Crystal  Space group  Theory  Formation energy per atom [eV atom⁻¹]  expt.
D024 ZrPd3  P63/mmc  DFT-r2SCAN  -0.8  formation enthalpy -338 kJ/mol, or -0.875 eV per atom
B<sub>2</sub>AsP  R3m, rhombohedral  r2SCAN+rVV10  -0.3  -
La<sub>7</sub>YO<sub>12</sub>  C2/c, monoclinic  DFT-HSE06  -3.5  -
Cu<sub>11</sub>MnSiO<sub>4</sub>(PO<sub>4</sub>)<sub>3</sub>  P1, triclinic  r2SCANh  -1.4  -
LiPt  Cmcm  DFT-r2SCAN  -0.3  -
gallium(II) oxide  Pbca, orthorhombic  DFT-r2SCAN  -1.8  -
NH<sub>4</sub>C<sub>4</sub>H<sub>4</sub>(CH<sub>2</sub>O<sub>2</sub>N)  P-1, triclinic  r2SCAN+rVV10  -0.5  -
anti-Ruddlesden–Popper Ba4As2O  I4/mmm  HSEsol  -1.7  -
Hf<sub>3</sub>Mo<sub>9</sub>N<sub>16</sub>  P2/m, monoclinic  DFT-r2SCAN  -0.9  -
caesium hexafluoroarsenate  R-3m, rhombohedral  DFT-r2SCAN  -2.7  -
KRh<sub>4</sub>Ga<sub>2</sub>Bi<sub>2</sub>  P4/mmm, tetragonal  DFT-r2SCAN  -0.5  -
Ba<sub>2</sub>AsF  I-42d, tetragonal  HSE06+D3  -2.2  -